First-principles data

* In4Ge2TeS (I-4): DFT (PBEsol) transverse speed of sound in a polycrystal 1.925 km/s, elastic Debye temperature 206.7 K
* K2PtSe2 (Cmc2_1): DFT-LDA (remark: doubtful: it includes the strain energy of another functional's geometry) formation energy -0.90 eV/atom
* VZrSnSe6 (R3): r2SCAN meta-GGA (remark: doubtful: it includes the strain energy of another functional's geometry) formation energy -0.84 eV/atom
* MoAu (P21/m): r2SCAN+SOC calculated band gap 0.00 eV
* Ti2Pt2S3Se5 (Pm): HSE06+D3(BJ) volume 19.4 Å³/atom
* Sb2O3 (Fdd2): DFT-LDA volume 21.6 Å³/atom [experimental value: Sb2O3 (Fd-3m): volume = 17.34 Å³/atom (diffraction)]
* YTeF (Pnma), cell parameters taken from YSeF: DFT (PBEsol) highest zone-centre vibration of the computed cell 475.7 cm⁻¹
* InSbCl6 (P312): PET-MAD-S 1.6+D3(BJ) (machine-learned potential) (remark: without LO-TO splitting) highest zone-center phonon 265 cm-1
* TiTaW2 (Pmmm): SevenNet-l3i5 (machine-learned potential) lowest optical phonon at the zone centre (negative if imaginary) 99.22 cm⁻¹
* Sc3RuAg2 (P4/mmm): HSE06 hybrid DFT density of states within about 0.4 eV of the Fermi level 0.509 states/eV per atom
* NaBaTeF (P4/nmm): r2SCAN meta-GGA formation energy -2.52 eV/atom
* La2Ir2Au (Immm): rev-vdW-DF2 density of states within about 0.2 eV of the Fermi level 0.688 states/eV per atom
* Mg2Hg3Se3Te2 (R3m), -3% biaxial strain in the (0001) plane: r2SCAN meta-GGA (remark: without LO-TO splitting) highest zone-center phonon 320 cm-1
* Hg3Zn2S4Te (R3m): DFT (PBEsol) (remark: without LO-TO splitting) highest zone-center phonon 323 cm-1
* ZrTa3SiGe3Te4 (Cm): SOGGA11 (remark: doubtful: it includes the strain energy of another functional's geometry) formation energy -0.52 eV/atom
* CsKPdCl4 (Pmmm): DFT-LDA elastic Debye temperature 191.2 K
* TiTe2 (Fd-3m): r2SCAN meta-GGA lattice constant a 11.10 Å, density 5.888 g/cm³, mean distance to the nearest neighbour 2.781 Å [experimental value: TiTe2 (CdI2 type, P-3m1): density = 6.26 g/cm³ (X-ray diffraction)]
* MgHg2Se2Te (Imm2): mBJ hole mass (harmonic mean over directions) 0.271 m_e
* inverse spinel Cd2SnO4 (Imma): DFT (PBEsol) formation energy -1.37 eV/atom
* PdCu4Sb (F-43m), at p = 8 GPa: r2SCAN meta-GGA (remark: without LO-TO splitting) highest zone-center phonon 363 cm-1
* LuAlNb2O8 (Cm): DFT (PBEsol) formation energy -2.95 eV/atom
* Sr2P2O2S3 (C2/m): TASK calculated smallest direct gap 1.649 eV
* Al6BAs7 (R3m), cell parameters taken from Al6BP7: DFT (PBEsol) calculated band gap 0.60 eV
* Rb2LiAlF6 (P-3m1), -1% equibiaxial strain in (11-20): HSE06 hybrid DFT strain normal to the (11-20) plane 0.437 %